We ran r²SCAN on a Pd(Au) center in pyrite-type gold diantimonide (1/8 substitution) and found that its substitution energy E_sub is -0.9 eV.
When the (11-20) surface of Al2CS (R-3m) (6.4 Å film) is calculated with PET-OMAD-S (machine-learned potential), the surface energy σ is 1.6 J m-2.
When a (11-20)-oriented surface of trigonal MgCdZnO3 (P3m1, no. 156) (10.1 Å slab) is calculated with HSE06@PBE, the calculated bandgap is 2.5 eV.
We ran HSE on a (100)-oriented surface of tetragonal GaAl2As3 (I-4m2, no. 119) (6.0 Å slab) and found that its CBM depth below vacuum is 4.8 eV.
We ran HSE06@PBE on a nanosheet of rhombohedral ordered InTe0.5Se0.5 (R3m, no. 160) (number of layers: 2) and found that its calculated bandgap is 1.3 eV.
We ran GGA-PBEsol on a (11-20) film of NbN (about 8 Å thick, with Zr for the outermost Nb) and found that its E_vac − EF is 3.6 eV.
When P substituting for Se (site 7 of 7) in Ti4SSe7 (Pm) (1 in 28) is calculated with LDA, the density of states within about 0.4 eV of the Fermi energy is 0.447 states/eV per atom.
We ran Stillinger-Weber (force field) on rhombohedral ordered Cd0.2Hg0.2Zn0.6S (R3m, no. 160) and found that its compression modulus is 84 GPa.
We ran GGA-PBEsol on monoclinic ordered PtSi0.75Ge0.25 (Pm, no. 6) and found that its density is 12.78 g cm⁻³, its mean nearest-neighbor separation is 2.429 Å, its unit cell dimension a is 5.629 Å, its b is 3.629 Å, its c is 5.959 Å and its conventional-cell β is 90.19 degrees.
We ran SevenNet-l3i5 (machine-learned potential) on rhombohedral Ti7CN6 (R-3m, no. 166) and found that its enthalpy of formation is -1.7 eV/atom.
When a (100)-oriented surface of Th2S3-type titanium sesquioxide (11.7 Å slab) is calculated with SevenNet-l3i5 (machine-learned potential), the surface energy σ is 1.2 J m-2.
When a (11-20)-oriented surface of trigonal Li2F (P-3m1, no. 164) (4.3 Å slab) is calculated with GGA-PBEsol, the calculated bandgap is 0.0 eV.
We ran r²SCAN+D3(BJ) on monoclinic ordered HfSe1.75Te0.25 (Pm, no. 6) and found that its unit cell dimension a is 6.525 Å, its b is 3.779 Å, its c is 12.62 Å and its conventional-cell β is 90.12 degrees.
We ran vdW-DF-cx on a (001)-oriented surface of tetragonal ordered Hf0.5Zr0.5N (I41/amd, no. 141) (4.5 Å slab) and found that its density of states within about 0.2 eV of the Fermi energy is 0.464 states/eV per atom.
When a nanosheet of Nb3WTe6S2 is calculated with LDA, the E_vac − EF is 5.3 eV.
We ran GGA-PBE on a V(Sc)[0] center (site 4 of 4) in monoclinic YSc4Al2N7 (Cm, no. 8) (42 atoms/cell) and found that its maximum local spin moment is 0.179 μB.
We ran r²SCAN on tetragonal NbTiO4 (P4/mmm, no. 123) (remark: doubtful) and found that its density of states within about 0.4 eV of the Fermi energy is 0.510 states/eV per atom and its spin polarisation of the electronic states near the Fermi level is 96.35 %.
Experiment gives Cs3Bi2Br9 (P-3m1) a volume of 38.79 Å³/atom (diffraction). We ran r²SCAN+D3(BJ)-ATM on trigonal cesium bismuth bromide (P-3m1, no. 164) and found that its average volume per atom is 39 Å3/atom.
When an In(Ga) center (9-fold site) in hexagonal Ti5Ga4 (P63/mcm, no. 193) (1/16 substitution) is calculated with r²SCAN, the density of states within about 0.4 eV of the Fermi energy is 0.925 states/eV per atom.
As measured, SrAg2 (Imma) has a = 4.817, b = 7.71, c = 8.263 Å (diffraction, on the paper's own axes). We ran GGA-PBEsol on orthorhombic SrAg2 (Imma, no. 74) and found that its unit cell dimension a is 4.748 Å, its b is 7.565 Å, its c is 8.191 Å, its density is 6.850 g cm⁻³, its mean nearest-neighbor separation is 2.940 Å and its separation of the closest pair of atoms is 2.775 Å.
We ran PBE+D3 on a (110) thin film of BeSnP2 (thickness: approx. 10 Å, indexing: ordered cell, substitution: Sb for outermost P) and found that its CBM depth below vacuum is 4.1 eV.
We ran LDA on a nanosheet of CdI2-type platinum diselenide (1-layer) and found that its calculated Eg^dir is 1.478 eV.
We ran PBE+D3(BJ) on a neutral N vacancy in Ga3NO3 (R-3m) (28-atom cell) and found that its calculated width of the largest electronic gap close to EF is 0.877 eV and its calculated E_LUMO − E_HOMO is 0.000 eV.
When a (100)-oriented surface of monoclinic InScO3 (C2/m, no. 12) (5.8 Å slab) is calculated with GGA-PBE, the mean nearest-neighbor separation is 2.069 Å, the geometric slab thickness excluding atomic radii is 4.218 Å and the separation of the closest pair of atoms is 1.992 Å.
When a (001)-oriented surface of silicon (H-capped slab of thickness 16.3 Å) is calculated with PW91, the CBM depth below vacuum is 4.0 eV.
Experimentally, bulk YC2 (I4/mmm) has a band gap of 0 eV (a metal, no gap). When a (100)-oriented surface of tetragonal yttrium dicarbide (I4/mmm, no. 139) (7.2 Å slab) is calculated with LDA, the calculated bandgap is 0.0 eV.
We ran PET-OMAD-S (machine-learned potential) on a sheet of TaSn2S5Se (Cm) (1 layer) (remark: doubtful: it includes the strain energy of another functional's geometry) and found that its enthalpy of formation is -0.6 eV/atom.
We ran LDA on a (11-20)-oriented surface of monoclinic ordered Ga0.4Al0.6As (Cm, no. 8) (8.0 Å slab) and found that its calculated bandgap is 1.1 eV.
When bulk MoO3 (Pnma) is measured, the band gap is 2.8 eV (powder, diffuse reflectance). When a nanosheet of alpha-molybdenum(VI) oxide (number of layers: 2) is calculated with vdW-DF-cx, the calculated bandgap is 1.6 eV.
When a Mn(Si) center in monoclinic ordered Ge0.75Si0.25 (C2/m, no. 12) (1/12 substitution) is calculated with LDA (remark: doubtful), the net μ_spin per cell is 3 μB.
When a (111)-oriented surface of alpha-tin (Fd-3m, no. 227) (H-capped slab of thickness 3.8 Å) is calculated with r²SCAN, the surface energy referenced to the bulk and molecular H2 is 0.371 J m-2.
We ran GGA-PBEsol on Ag (Fm-3m) and found that its density of states within about 0.4 eV of the Fermi energy is 0.287 states/eV per atom.